DFT results

r2SCAN meta-GGA run on Th2Sn3Bi3 [R-3m], +1.5% uniaxial strain along [0001] finished: calculated band gap = 0.0 eV
GGA-PBE run on Ru3O4 [Fd-3m] (remark: doubtful) finished: formation energy = -0.4 eV atom⁻¹
SCAN run on RbMnTe2 [I-4m2] finished: net magnetic moment μ = 1.0 μB/atom
MACE-MPA-0+D3(BJ) (machine-learned potential) run on InGaAl2O6 [R3] finished: C44 = 89.84 GPa, Poisson's ratio (Hill) = 0.291, longitudinal sound speed in the polycrystalline material = 7.793 km/s, transverse elastic wave velocity in the polycrystal = 4.232 km/s, Debye characteristic temperature from elastic data = 655.4 K
GGA-PBEsol run on W3MoGeSi7 [Imm2], +1.2% biaxial strain in the (001) plane finished: density of electronic states g(E) within roughly 0.4 eV on either side of the Fermi level = 0.139 states/eV per atom, strain energy = 5.931 meV atom⁻¹, average in-plane normal stress (+ tensile, − compressive) = 5.861 GPa
DFT-LDA run on InBN2 [Pmm2] finished: calculated band gap = 0.3 eV
PET-MAD-S 1.6 (machine-learned potential) run on Si5C3 [P-43m], on the lattice of Ge5C3 (remark: without LO-TO splitting) finished: maximum zone-center phonon frequency (no LO-TO splitting) = 630 cm-1
MACE-MPA-0+D3(BJ) (machine-learned potential) run on HgZn3S2Se2 [Amm2], +1% biaxial strain in the (010) plane finished: average volume per atom = 23 Å³/atom
HSE06@PBE run on RbZnCO3F [P-6m2], on the lattice of KZnCO3F finished: calculated min. direct gap = 3.117 eV
GGA-PBE run on Li2AgF3 [P6_3/mcm] finished: average volume per atom = 11 Å³/atom
MACE-MPA-0+D3(BJ) (machine-learned potential) run on As2S3 [P-1], -1.5% uniaxial strain along [100] (remark: doubtful: a label or description may not fit the structure that was computed) finished: average volume per atom = 24 Å³/atom [measured: unstrained As2S3 (P-1): volume 24.42 Å³/atom (diffraction)]
GGA-PBEsol run on Fe2CoPd [Pmmm] finished: net magnetic moment μ = 1.9 μB/atom
PBE0 run on GaN [P6_3/mmc] finished: calculated min. direct gap = 3.416 eV [measured: GaN (P63mc): band gap 3.39 eV (300 K)]
r2SCAN meta-GGA run on MgZn2O3 [Cm], +3.6% biaxial strain in the (100) plane finished: electron effective mass m* = 0.25 m0
r2SCAN meta-GGA run on rock-salt CsCl [Fm-3m] finished: average volume per atom = 43 Å³/atom [measured: volume 43.24 Å³/atom (diffraction)]
r2SCAN meta-GGA run on MoV3O8 [C2/m], -1.5% biaxial strain in the (001) plane finished: maximum first-shell V–neighbour separation r_max = 1.961 angstrom, strain along the (001) plane normal = 1.737 %
GGA-PBEsol run on kotulskite (PdTe) [P63/mmc] finished: density of electronic states g(E) within roughly 0.2 eV on either side of the Fermi level = 0.488 states/eV per atom, average band velocity magnitude at E_F = 6.031 10⁵ m/s, polarization-averaged intraband plasma energy = 5.932 eV, Drude plasma frequency for light polarized in the basal plane = 5.440 eV, c-axis Drude plasma frequency = 6.811 eV, ρ_0λ averaged over transport directions = 9.425 10⁻¹⁶ Ω m²
PBE+D3(BJ) run on Ge2CO2 [I-4m2], -0.5% biaxial strain in the (001) plane finished: average volume per atom = 12 Å³/atom
DFT-LDA run on AgIn [P3m1], +2.4% biaxial strain in the (0001) plane, other dimensions held (remark: doubtful: the k-mesh, or the interpolation on it, may be too coarse) finished: density of electronic states g(E) within roughly 0.2 eV on either side of the Fermi level = 0.358 states/eV per atom
rigid-ion Morse (force field) run on TiSnSi2O8 [Immm] finished: average volume per atom = 10 Å³/atom
HSE06 hybrid DFT run on FeSe2 [P6_3/mmc] finished: net magnetic moment μ = 0.7 μB/atom
GGA-PBE run on Ti4Co7Ge6 [Im-3m], at 6 GPa finished: density of electronic states g(E) within roughly 0.4 eV on either side of the Fermi level = 0.632 states/eV per atom
MACE-MPA-0 (machine-learned potential) run on HfWO5 [Pmn2_1], +1% biaxial strain in the (100) plane finished: average volume per atom = 15 Å³/atom
rSCAN run on lonsdaleite (C) [P6_3/mmc], -4.5% biaxial strain in the (10-10) plane finished: calculated band gap = 3.1 eV [measured: unstrained C (diamond, Fd-3m): band gap 5.5 eV (300 K)]